crystal  space group  system  functional  calculated band gap [eV]  expt.
cubic ordered Al₀.₂₅In₀.₇₅P  P4̄3m  -  HSE06@PBE  1.99  Al0.25In0.75P (alloy, P63mc): band gap 2.05 eV (nanostructure, 300 K, cathodoluminescence)
cubic BiPbO₃  Pm3̄m  -  PBE  0.00  -
orthorhombic NbTaCN  Pmm2  -  PBE  0.00  -
monoclinic SnCdI₄  C2/m  -  HSE06@PBE  2.27  -
hexagonal Ga₂MoHf₆  P6̄2m  -  PBEsol  0.00  -
orthorhombic BiAg₄  Ccce  at 1.5 GPa  PBE  0.00  -
orthorhombic ordered ZrSe₀.₅S₀.₅  Imm2  -  PBEsol  0.00  -
cubic ordered PbZr₀.₅Hf₀.₅O₃  Fm3̄m  -  HSE06@PBE  3.51  -
tetragonal Ba₂F₂ClI  P4mm  -  PBE  4.48  -
trigonal PbSiAs₂  P3m1  -  HSE06  0.00  -
rhombohedral GeSb₂SeTe₃  R3m  under uniaxial strain of +2.4% in the [0001] direction, other dimensions fixed  PBEsol  0.00  -
hexagonal SrO (strontium monoxide)  P6₃/mmc  in the unit cell of BaO  PBE+D3(BJ)  2.08  unstrained SrO (Fm-3m): band gap 5.8 eV
cubic CsTlCl₃ (cesium thallium trichloride)  Fm3̄m  -  PBEsol  0.70  CsTlCl3 (perovskite): optical gap 2.5 eV (approximate)
rhombohedral ordered AgBiSe₁.₇₅S₀.₂₅  R3m  -  HSE03  0.57  -
hexagonal TaP (tantalum monophosphide)  P6̄m2  -1.5% isotropic strain within the (112̄0) plane  r2SCAN  0.00  unstrained TaP (I41md): band gap 0 eV (metallic, no gap)
rhombohedral InBPSb  R3m  -  PW91  0.48  -
monoclinic Al₂Ga₃InP₆  Pm  uniaxial [010] strain of +0.5%  GW (G0W0@PBE)  2.18  -
orthorhombic Al₆Ni₃Rh₂Pt  Pmm2  -  PBEsol  0.00  -
NaPbI3  Pm-3m  -  HSE06@PBE  1.49  -
AlGa3O6  R3  +2% biaxial strain in the (0001) plane  PBE+D3  2.79  Al0.5Ga1.5O3 (alloy, monoclinic beta, C2/m): band gap 5.15 eV (film, XPS energy loss onset)
rhombohedral ordered Mg₀.₅Zn₀.₅GeO₃  R3  -2% isotropic strain within the (0001) plane  PBEsol  3.23  -
NaAu3S2  C2/m  -  HSE06@PBE  1.82  -
wurtzite cadmium(II) telluride  -  -  GW (G0W0@PBE)  1.48  CdTe (P63mc): band gap 1.47 eV (film, UV-Vis absorption)
β-antimony dioxide  C2/c  uniaxial [001] strain of -0.8%  HSE06@PBE  3.30  unstrained SbO2 (phase not stated): optical gap 2.95 eV (UV spectroscopy)